Computed values

YbOCl (ytterbium oxychloride) [R3̄m, rhombohedral], under uniaxial strain of -3% in the [112̄0] direction, other dimensions fixed
functional: r2SCAN+D3(BJ)
remark: 4f levels left out
m_h* (harmonic average over directions): 1.722 m₀
elastic strain energy: 8.514 meV per atom
uniaxial stress (+ tensile, − compressive): -4.964 GPa

ZrIn₂ [I4₁/amd, tetragonal]
functional: r2SCAN meta-GGA
a: 4.407 Å
length of lattice vector c: 27.41 Å
density: 8.007 g/cc
average nearest-neighbour interatomic distance: 3.027 Å
experimental value: a = 4.382, c = 27.236 Å (powder X-ray diffraction)

Ge₃As₂Sb [C2/m, monoclinic]
functional: mBJ
calculated smallest direct gap: 0.542 eV

Mo₃Pt₄Co [Cmm2, orthorhombic]
functional: HSE06 hybrid DFT
bulk modulus B_0: 280 GPa